r2SCAN+D3 run on C15 Fe2Zr finished: spin contribution to the Zr magnetic moment = 0.70 Bohr magnetons, spin contribution to the Fe magnetic moment = 2.47 Bohr magnetons [expt.: ordered moment = -0.32 μB (single crystal, for Zr, 4.2 K, polarized and unpolarized neutron diffraction), ordered moment = 2.11 μB (single crystal, for Fe, 4.2 K, polarized and unpolarized neutron diffraction)]
optB88-vdW run on tetragonal CoZr2 [I4/mcm] finished: spin contribution to the Zr magnetic moment = 0.00 Bohr magnetons, spin contribution to the Co magnetic moment = 0.00 Bohr magnetons
DFT-PBEsol run on B2 ZrCo [Pm-3m] finished: spin contribution to the Zr magnetic moment = 0.00 Bohr magnetons, spin contribution to the Co magnetic moment = 0.00 Bohr magnetons
revTPSS run on C15 ZrCo2 [Fd-3m] finished: spin contribution to the Zr magnetic moment = 0.03 Bohr magnetons, spin contribution to the Co magnetic moment = 0.18 Bohr magnetons